Simulation summary

| Crystal | Space group | Case | Functional | Atomic volume [Å3/atom] | expt. |
|---|---|---|---|---|---|
| GaAlN2 | P3m1 | +1% biaxial strain in the (11-20) plane | SevenNet-0 (machine-learned potential) | 11.3 | - |
| monoclinic TiNbO4 | P2_1/c | - | SevenNet-0 (machine-learned potential) | 10.5 | - |
| B13C2 | R-3m | - | DFT-PBE | 7.5 | - |
| 1T-platinum diselenide | P-3m1 | - | rVV10 | 21.8 | volume = 20.18 Å³/atom (diffraction) |